Computed values

Formula; Space group; System; Theory; Remark; Result; expt.
SnGeSi₆; Cm; -; DFT-PBE; -; "cell length a 13.26 Å; length of lattice vector b 3.996 Å; unit-cell parameter c 6.924 Å; ρ 3.308 g/cm³; average nearest-neighbor distance 2.404 Å; conventional unit-cell parameter β 99.99 degrees"; -
CsCl-type LaAg; Pm-3m; -; DFT (r2SCAN); -; volume per atom 27.8 Å³ per atom; volume = 26.58 Å³/atom (diffraction)
Sr2HfTiO6; P4/mmm; +1.5% biaxial strain in the (001) plane; DFT-PBEsol; -; "strain energy per atom 6.671 meV atom⁻¹; average in-plane normal stress (+ tensile, − compressive) 5.608 GPa"; -
GeSSe; -; sheet; revPBE+D3(BJ); -; ionisation energy 5.49 eV; -
WCrO₆; P2₁; -; DFT-PBEsol; -; volume per atom 13.0 Å³ per atom; -
RuFeTe₂Se₂; P2/m; biaxial ε_∥ = +1.5%, (100) plane; DFT-PBE; "doubtful; without LO-TO splitting"; top zone-centre optical mode 277 cm^-1; -
CrPS₄; C2/m; biaxial ε_∥ = -1.5%, (001) plane; DFT (LDA); doubtful; hole effective mass (harmonic mean over directions) 0.972 m_0; -
GaAlO₃; R3m; biaxial ε_∥ = -1%, (0001) plane; TPSS; -; electron effective mass 0.32 m_0; -
alpha-Si₃N₄; -; -; DFT (r2SCAN); -; calculated bandgap energy 5.24 eV; optical gap = 5.6 eV (powder, diffuse reflectance edge)
rock-salt ZrB; -; -; DFT (LDA); -; volume per atom 14.1 Å³ per atom; -
NiPt; P6̄m2; -; MACE-MPA-0 (machine-learned potential); -; volume per atom 13.6 Å³ per atom; -
SrCd₂CO; P3m1; constrained to the SrZn₂CO lattice; DFT-PBEsol; -; calculated bandgap energy 0.00 eV; -
In₄AlP₅; R3m; -; SevenNet-l3i5 (machine-learned potential); -; lowest Γ-point phonon frequency excluding acoustic modes (imaginary reported as negative) 46.49 cm^-1; -
orthorhombic CoTe₂; Pnnm; -; LAK; -; total DOS at the Fermi energy 1.072 states/eV per atom; -
Ti₂BSn; P6₃/mmc; -; rSCAN; doubtful: it includes the strain energy of another functional's geometry; E_form -0.56 eV/atom; -
Fe₂CoNiB₄; Pm; biaxial ε_∥ = -1%, (001) plane; DFT-PBE; -; "electronic DOS in a window of about ±0.2 eV centered on the Fermi energy 0.484 states/eV per atom; spin polarisation of the electronic states near the Fermi level -55.31 %; largest on-site spin moment 0.901 μ_B; strain energy per atom 2.020 meV atom⁻¹; average in-plane normal stress (+ tensile, − compressive) -4.103 GPa"; -
Pb₃ZnS₄; R3̄m; constrained to the Pb₃ZnSe₄ lattice; DFT-PBEsol; -; "average nearest-neighbor distance 2.913 Å; average distance from the S site to its 6 nearest neighbors 2.955 Å"; -
Na₄FeO₃; Cc; collinear AFM, moments changing sign from one (001) plane to the next; hybrid DFT (HSE06); -; calculated bandgap energy 2.61 eV; -
Sn₉Pb₃O₁₆; C222; -; DFT-PBEsol; doubtful: the gap is so narrow that the bands may be inverted; hole effective mass (harmonic mean over directions) 0.860 m_0; -
SrCaZrTiO₆; I4̄; -; WC; -; calculated bandgap energy 2.73 eV; -
MgCdNF; P3m1; biaxial ε_∥ = +3%, (0001) plane; DFT-PBEsol; -; relative change in the (0001) interplanar spacing -3.546 %; -
SbB₂N₃; P6₃/mcm; -; DFT (LDA); without LO-TO splitting; top zone-centre optical mode 1198 cm^-1; -
Ta4WZr2C7; Cm; -; PET-MAD-S 1.6 (machine-learned potential); -; "arithmetic mean of the Voigt and Reuss shear moduli 151.2 GPa; modulus of elasticity (Hill average) 378.8 GPa; Poisson's ratio (Hill) 0.253; speed of sound (longitudinal, polycrystalline) 6.139 km s⁻¹; v_t (polycrystal) 3.532 km s⁻¹; Debye temperature (elastic) 517.5 K"; -
BAl₃Sb₄; Pmm2; pressure: 3 GPa; DFT-PBEsol; -; "cell length a 3.682 Å; length of lattice vector b 5.319 Å; unit-cell parameter c 9.504 Å; ρ 5.164 g/cm³; average nearest-neighbor distance 2.518 Å; shortest Sb–X distance (X in the first shell) 2.266 Å"; -